wurtzite aluminium nitride / vdW-DF3-opt2 / formation energy: -1.59 eV per atom [measured: formation enthalpy -76.1 kcal/mol (298 K, dissociation pressure)]
B1 rubidium chloride / r2SCAN meta-GGA / volume: 36.5 Å³ per atom [measured: volume 35.60 Å³/atom (diffraction)]
CsSmCdSe3 [#63] / LAK / volume: 34.0 Å³ per atom [measured: volume 31.66 Å³/atom (153 K, diffraction)]
perovskite YTiO3 [#62] / rev-vdW-DF2 / formation energy: -3.43 eV per atom
Cd4As2I3 [#205] / BLYP / lattice constant a: 13.696 Å [measured: a = 12.993 Å (diffraction)]
cubic thallium monoiodide / r²SCAN+D3 (remark: without LO-TO splitting) / highest zone-center phonon frequency: 31 cm⁻¹ [measured: zone-centre TO phonon 52 cm⁻¹ (CsCl type)]
spinel-type potassium cadmium cyanide / HSE06 hybrid DFT / isotropic shear modulus: 3.59 GPa / isotropic Young's modulus: 10.0 GPa / isotropic Poisson's ratio: 0.393 / elastic constant C11: 21.4 GPa / elastic constant C12: 12.6 GPa / elastic constant C13: 12.6 GPa
AlB2-type manganese diboride [#191] / MS2 / spin moment of Mn: 2.60 μB [measured: ordered moment 2.6 μB (for Mn, by neutron diffraction)]